Compound, Space group, Case, expt., Method, Remark, Result
strontium zinc oxide (SrZnO2), "Pnma, orthorhombic", -, -, r2SCAN meta-GGA, without LO-TO splitting, top optical phonon 652 cm⁻¹
MgZn3O4, R-3m, at 8 GPa, "Mg0.25Zn0.75O (alloy, wurtzite, P63mc): band gap 3.8 eV (film, 300 K, optical absorption)", HSE06 hybrid DFT, -, calculated smallest direct gap 3.668 eV
Zn-Pt-Co-Ni compound Zn3Pt6CoNi2, "C2/m, monoclinic", on the lattice of Mg3Pt6CoNi2, -, r2SCAN meta-GGA, -, net moment 0.40 μB per atom
cubic cerium dioxide, -, +1.5% biaxial strain in the (111) plane, "unstrained CeO2 (cubic fluorite, Fm-3m): highest zone-centre phonon 464 cm⁻¹ (ceramic, 300 K, Raman scattering)", r2SCAN meta-GGA, without LO-TO splitting, top optical phonon 427 cm⁻¹
calcium lead gallium oxide CaPbGa2O5, "Cm, monoclinic", -, -, TM, doubtful: the cell isn't fully relaxed, mean electron mass 0.35 electron masses
Mo3AsP2, R32, -, -, TM, -, density of states within about 0.4 eV of the Fermi level 0.422 states/eV per atom; energy of mixing from MoP and MoAs in the P-6m2 structure 18.72 meV/atom
TaNbCN, "P6_3mc, hexagonal", -, -, HSE06 hybrid DFT, -, lowest optical phonon at the zone centre (negative if imaginary) 83.87 cm⁻¹
CsCl-type PdIn, -, -, -, r2SCAN meta-GGA, -, bulk modulus 134 GPa
Mo-Rh-Zn compound MoRh2Zn, "P4/mmm, tetragonal", -, -, r2SCAN+SOC, -, density of states within about 0.2 eV of the Fermi level 0.551 states/eV per atom; mean Fermi velocity 5.839 10⁵ m/s
antifluorite Be2Si, -, -, -, r2SCAN+D3(BJ), -, energy of formation 0.25 eV per atom
La-Cu-Ga compound LaCuGa, "C2/m, monoclinic", -, -, SevenNet-l3i5 (machine-learned potential), -, shear modulus (Hill average) 17.23 GPa; Young's modulus (Hill average) 46.24 GPa; Poisson's ratio (Hill average) 0.342; longitudinal speed of sound in a polycrystal 3.222 km/s; transverse speed of sound in a polycrystal 1.579 km/s; elastic Debye temperature 189.0 K
tin silicide SnSi2, "I4_1/amd, tetragonal", -, -, DFT-LDA, -, volume 24.1 Å³ per atom
PtSiP2, "P-4m2, tetragonal", -, -, r2SCAN meta-GGA, -, energy of formation -0.38 eV per atom
cobalt phosphoselenide (CoPSe), "Pmn2_1, orthorhombic", -, -, DFT-LDA, doubtful: it includes the strain energy of another functional's geometry, energy of formation -0.57 eV per atom
Cd3Hg3Se5Te, P3m1, -0.5% biaxial strain in the (10-10) plane, -, r2SCAN meta-GGA, without LO-TO splitting, top optical phonon 188 cm⁻¹
Sc2SiTe, "R-3m, rhombohedral", -, -, OFR2, -, density of states within about 0.4 eV of the Fermi level 0.219 states/eV per atom
In3AlPN3, "P3m1, trigonal", -, -, HSE12s, -, calculated band gap 0.00 eV
Mg-La-Zr compound Mg6LaZr, "P4/mmm, tetragonal", -, -, PET-OMat-S (machine-learned potential), -, bulk modulus 41 GPa
N2IBrCl2, P-1, -, -, rVV10, doubtful: the cell may not be fully relaxed, highest zone-centre vibration of the computed cell 2301 cm⁻¹
zirconium titanium germanide ZrTiGe, "I4/mmm, tetragonal", -, -, r2SCAN meta-GGA, -, density 6.477 g/cm³; mean distance to the nearest neighbour 2.737 Å; lattice constant a 3.812 Å; lattice constant c 14.94 Å; mean distance from the Zr site to its 5 nearest neighbours 2.803 Å
ordered Ga0.5Al0.5P0.5As0.5, "R3m, rhombohedral", -1% uniaxial strain along [0001], -, r2SCAN meta-GGA, -, "energy relative to the unstrained cell 1.067 meV/atom; uniaxial stress, positive in tension -1.556 GPa"
Lu2O2Te, P-3m1, -, -, DFT (PBEsol), -, calculated band gap 0.21 eV
ordered HfSi0.75Ge0.25, "Pmm2, orthorhombic", -, -, DFT (PBEsol), -, density of states within about 0.2 eV of the Fermi level 0.353 states/eV per atom
ordered PtS0.5Se0.5, "P-4m2, tetragonal", -3% uniaxial strain along [110], -, SG4, -, calculated smallest direct gap 0.191 eV
ordered Mg0.8Zn0.2S0.2Se0.2Te0.6, "Cm, monoclinic", -, -, DFT (PBEsol), without LO-TO splitting, top optical phonon 337 cm⁻¹
Ti-Ta-Sn compound Ti2TaSn, "Cmcm, orthorhombic", -, -, DFT (PBEsol), -, bulk modulus 146 GPa
ruthenium copper platinum oxide Ru2CuPtO8, "Immm, orthorhombic", -, -, DFT (PBEsol), -, density of states within about 0.4 eV of the Fermi level 0.637 states/eV per atom
Hf-Ag-Cu compound Hf2AgCu, "P4mm, tetragonal", -, -, rVV10, -, density of states within about 0.2 eV of the Fermi level 0.540 states/eV per atom; mean Fermi velocity 4.712 10⁵ m/s
SbP3O4F4, P1, on the lattice of AsP3O4F4, -, HSE06+D3(BJ), doubtful: it relaxed to a cell whose proportions differ from the given one's by over 8%, calculated smallest direct gap 4.801 eV
Hf-Ir compound Hf2Ir, "P4/mmm, tetragonal", -, -, MACE-MPA-0 (machine-learned potential), -, shear modulus (Hill average) 41.10 GPa; Young's modulus (Hill average) 113.4 GPa; elastic constant C11 195.9 GPa; elastic constant C12 148.2 GPa; elastic constant C13 135.7 GPa; elastic constant C33 187.0 GPa
LaYBi2O4Se2, "Amm2, orthorhombic", -, -, DFT-LDA, -, calculated band gap 1.16 eV
B4AsP3, P-43m, -, -, AM05, -, birefringence (extraordinary less ordinary index) 0.000